| Compound | Symmetry | Case | Method | Remark | Result | measured |
|---|---|---|---|---|---|---|
| CdGe2I6 | P-3m1, no. 164 | +3% biaxial strain in the (0001) plane, other dimensions held | GLLB-SC | - | calculated band gap 3.2 eV | - |
| Ga4Al3As7 | Cm, no. 8 | Cm order with 48% unlike pairs | PBEsol | - | mean electron mass 0.06 electron masses | - |
| B2 NbRu | Pm-3m, no. 221 | - | PBEsol | - | density of states within about 0.2 eV of the Fermi level 1.542 states/eV per atom; mean Fermi velocity 3.426 10⁵ m/s | - |
| Ba2ZrMoO6 | Fm-3m, no. 225 | -2.4% uniaxial strain along [111] | LDA | - | net moment 0.0 μB per atom | - |
| ordered In0.625Ga0.125Al0.25P0.75Sb0.25 | Pm, no. 6 | - | r2SCAN | - | lattice constant a 7.202 Å; lattice constant b 4.161 Å; lattice constant c 13.95 Å; density 4.545 g/cm³; mean distance to the nearest neighbour 2.503 Å; β of the conventional cell 99.89 ° | - |
| ordered Ga0.8Al0.2As | Cm, no. 8 | -2% uniaxial strain along [010] | PBE | - | calculated smallest direct gap 0.419 eV | Ga0.8Al0.2As (alloy, F-43m): band gap 1.7 eV (film, host layers of quantum well solar cell) |
| ZrSnS4 | - | 2D sheet, +2% uniaxial strain in its plane, at right angles to a shortest lattice vector | HSE06 | - | ionization potential 7.2 eV | - |
| C15 CaPd2 | - | - | PET-OMat-S (machine-learned potential) | - | energy of formation -0.7 eV per atom | - |
| zincblende mercuric selenide | F-43m, no. 216 | -2.4% biaxial strain in the (111) plane | Stillinger-Weber (force field) | without LO-TO splitting | top optical phonon 223 cm⁻¹ | unstrained HgSe (F-43m): highest zone-centre phonon 132 cm⁻¹ (far-infrared reflectivity) |
| Rb2CsScF6 | I4/m, no. 87 | - | r2SCAN | - | density 3.753 g/cm³; mean distance to the nearest neighbour 2.273 Å; lattice constant a 6.496 Å; lattice constant c 9.705 Å; mean distance from the Cs site to its 6 nearest neighbours 2.864 Å | - |
| cubic perovskite sodium tantalum oxide | - | at 8 GPa | HSE06 | - | calculated smallest direct gap 4.615 eV | NaTaO3 (orthorhombic perovskite, Pnma) at ambient pressure: band gap 4.0 eV |
| body-centered cubic titanium | - | - | MACE-MPA-0 (machine-learned potential) | doubtful: the cell is unstable against strain in DFT | elastic constant C11 71.15 GPa; elastic constant C12 94.93 GPa; elastic constant C44 31.87 GPa | - |
| ordered Zn0.5Cd0.5Te | P-4m2, no. 115 | - | PBE | - | volume 33 Å³ per atom | - |
| VNbS4 | P-6m2, no. 187 | -2.4% biaxial strain in the (0001) plane | r2SCAN | - | net moment 0.2 μB per atom | - |
| SnSi6Ge7 | R3, no. 146 | +0.8% biaxial strain in the (0001) plane | PET-OMat-S (machine-learned potential) | - | energy relative to the unstrained cell 1.424 meV/atom; mean in-plane stress, positive in tension 1.242 GPa | - |
| ordered BaZr0.5Ti0.5O3 | Pmm2, no. 25 | -0.75% uniaxial strain along [001] | LAK | - | mean electron mass 1.79 electron masses | - |
| CsCrF4 | P-62m, no. 189 | - | PBE+U | - | net moment 0.2 μB per atom | - |
| Ba2PSbS6 | Fm-3m, no. 225 | - | LDA | - | energy of formation -1.0 eV per atom | - |
| ordered SnPbPI0.5Br0.5 | - | 2D sheet | PBEsol | doubtful | ionization potential 5.1 eV | - |
| ZnSnO2 | P4/nmm | - | revPBE+D3 | - | hole mass (harmonic mean over directions) 0.686 m_e | - |
| ordered Ga0.6Al0.4P0.8As0.2 | Cm, no. 8 | +2% uniaxial strain along [001] | HSE06@PBE | - | calculated band gap 2.0 eV | - |
| niobium monocarbide | P63/mmc, no. 194 | - | PBEsol | - | density of states within about 0.2 eV of the Fermi level 0.455 states/eV per atom; mean Fermi velocity 5.865 10⁵ m/s | - |
| ordered Zn0.5Cd0.5In2Se4 | C2, no. 5 | - | PET-OMat-S+D3(BJ) (machine-learned potential) | - | shear modulus (Hill average) 16.67 GPa; Young's modulus (Hill average) 42.89 GPa; Poisson's ratio (Hill average) 0.286; longitudinal speed of sound in a polycrystal 3.196 km/s; transverse speed of sound in a polycrystal 1.749 km/s; elastic Debye temperature 192.1 K | - |
| ordered Sn0.5GeSi1.5N4 | Pm, no. 6 | +1.2% biaxial strain in the (010) plane | r2SCAN | - | static permittivity 10 | - |